2H-tungsten disulphide by DD-RSH-CAM → calculated band gap 1.55 eV [experiment: band gap 1.4 eV (2H, bulk, indirect)]
scheelite zirconium orthogermanate, -1.5% biaxial strain parallel to (001) by DFT-HSE06 → calculated band gap 5.98 eV
In₂GaAlSe₄ (space group C2, monoclinic), +4.5% biaxial strain parallel to (001) by DFT-HSE06 → calculated band gap 1.92 eV
MgCu2HfTe4 (space group I-42m), -3% biaxial strain in the (001) plane, other dimensions held by LC-ωPBE → calculated band gap 6.19 eV
Tl3TeBr (space group C2/m), -3% biaxial strain in the (100) plane by DFT-PBEsol → calculated band gap 0.27 eV
Ba₂HfPtO₆ (space group Fm-3m, cubic) by DFT-HSE06 → calculated band gap 3.26 eV
SrMgAuGe₂ (space group I-4m2, tetragonal) by AM05 → calculated band gap 0.00 eV
LiBaBi (space group P6₃/mmc, hexagonal), at the lattice parameters of LiBaSb by GW (G0W0@HSE06) → calculated band gap 1.35 eV
VNi₂Sn (space group Fm-3m, cubic), at the lattice parameters of NbNi₂Sn by rSCAN → calculated band gap 0.00 eV
Cd₂Hg₂S₃Se (space group Pmm2, orthorhombic) by DD-RSH-CAM → calculated band gap 1.24 eV
Rh3PtGa2 (space group P-3m1), on the lattice of Rh3NiGa2 by DFT-r2SCAN → calculated band gap 0.00 eV
dilithium peroxide (space group C2/m, monoclinic) by DFT-HSE06 → calculated band gap 5.05 eV [experiment: LiO (P63/mmc): optical gap 3.0 eV (powder, 295 K, UV/Vis diffuse reflectance)]
B1 zinc(II) oxide, -1% axial strain in the [001] direction by DFT-HSE06 → calculated band gap 2.68 eV [experiment: unstrained ZnO (P63mc): band gap 3.2 eV (bulk)]
Mn₂RhB₂ (space group Cmmm, orthorhombic), strained +1.5% in shear between [010] and [001] by DFT-r2SCAN → calculated band gap 0.00 eV
GeZr₂TiO₈ (space group Cmm2, orthorhombic), at the lattice parameters of HfZr₂TiO₈ by evGW0@r²SCAN → calculated band gap 3.97 eV
NaYOsH6 (space group F-43m), at 4 GPa by DFT (LDA) → calculated band gap 2.76 eV
SbSeCl (space group P6₃mc, hexagonal) by r²SCAN+D3(BJ) → calculated band gap 1.13 eV
NaAg₂InCl₆ (space group R3, rhombohedral) by RS-DDH → calculated band gap 4.50 eV
Sn₅C (space group P3m1, trigonal) by vdW-DF → calculated band gap 0.00 eV
CdMgSeTe (space group I2₁2₁2₁, orthorhombic) by DFT (LDA) → calculated band gap 1.07 eV
Rh3Ag (space group Cmmm), on the lattice of Pd3Ag by r²SCAN+D3(BJ) → calculated band gap 0.00 eV
Sn5STe4 (space group R-3m) by DFT (LDA) → calculated band gap 0.00 eV
LaPtCu4 (space group P-6m2) by DFT-PBEsol → calculated band gap 0.00 eV
lutetium stannate (space group C2/m, monoclinic) by HISS → calculated band gap 5.49 eV